CaMg2NSb [P4/mmm] by SCAN+rVV10 → mean electron mass 0.06 m_e
Cu2O [Pn-3m] by r²SCAN+rVV10 → volume 12.6 Å³/atom; vs expt.: volume 12.97 Å³/atom (diffraction)